At the HSE06 hybrid DFT level, LuO<sub>3</sub>Sc [P6<sub>3</sub>/mmc] shows an atomic volume of 13.2 Å3/atom.
At the rev-vdW-DF2 level, Y3Sc2SiTe5 [C2/m] shows a calculated bandgap of 0.00 eV.
At the rVV10 level, ordered GeS<sub>0.375</sub>Se<sub>0.375</sub>Te<sub>0.25</sub> [Cm] shows a calculated bandgap of 0.89 eV.
According to HSE06 hybrid DFT, a neutral vacancy on the Al sublattice (V<sub>Al</sub>) (6-fold site) in Al<sub>11</sub>Sr<sub>3</sub> [Immm] (cell size N<sub>atoms</sub> = 42) has a near-Fermi-level density of states (DOS, window half-width ≈ 0.4 eV) of 0.328 states/eV per atom.
At the DFT (PBEsol) level, Al<sub>4</sub>Pt<sub>2</sub>Ru [R-3m] shows a bulk modulus K of 177 GPa.
According to PET-MAD-S 1.6 (machine-learned potential), CuIr<sub>2</sub>La<sub>2</sub> [Immm] has a shear modulus (VRH average) of 25.19 GPa, a VRH Young's modulus of 69.60 GPa, a Hill-averaged Poisson ratio of 0.382, a longitudinal wave speed c<sub>L</sub> in a polycrystal of 3.381 km s⁻¹, an aggregate shear-wave velocity V<sub>S</sub> of 1.479 km s⁻¹ and a Debye temperature from elastic wave velocities of 180.4 K.
According to TASK, a (010)-oriented surface of Br<sub>3</sub>CsK<sub>2</sub> [Immm] (10.3 Å thick) has a valence band maximum below the vacuum level of 6.11 eV.
At the DFT (PBEsol) level, the (001) surface of ZrNiSi [I4/mmm] (12.9 Å film) shows a near-Fermi-level density of states (DOS, window half-width ≈ 0.2 eV) of 0.663 states/eV per atom.
At the SevenNet-l3i5 (machine-learned potential) level, the (001) surface of ZrTiAg [P4/nmm] (9.3 Å film) shows a surface energy per unit area of 1.09 J/m2.
At the r2SCAN+SOC level, TlSe-type InKS<sub>2</sub> [I4/mcm] shows an atomic volume of 25.6 Å3/atom. When InKS2 (C2/c) is measured, the volume is 27.91 Å³/atom (diffraction).
According to PET-OMat-S (machine-learned potential), Cu<sub>5</sub>Ru [Pm] has an atomic volume of 12.3 Å3/atom.
At the DFT (PBEsol) level, neutral Ru on the Hf site (Ru<sub>Hf</sub>) in Ge<sub>6</sub>Hf<sub>4</sub>Ru<sub>7</sub> [Im-3m] (34-site supercell, all Δμ = 0 relative to the elemental phases) shows a formation enthalpy of 3.63 eV.